Simulation summary

When SnPbCl4 [P-1, #2] is calculated with PBEsol, the relative permittivity εr (electronic contribution, averaged over directions) is 4.655 and the static refractive index n(0) averaged over directions is 2.158. We ran PBEsol on Fe2BiSbO8 [Immm] (remark: not the ground state; doubtful) and found that its θD from elastic constants is 470.8 K. When wurtzite AlN [P63mc] is calculated with PBEsol (remark: without LO-TO splitting), the highest-frequency Γ mode without LO–TO splitting is 715 cm-1. As measured, AlN (F-43m) has a highest zone-centre phonon of 646 cm⁻¹ (film, infrared spectroscopic ellipsometry). When Pd10MgZn [C2/m, #12] is calculated with MACE-MPA-0 (machine-learned potential), the ΔHf is -0.28 eV/atom.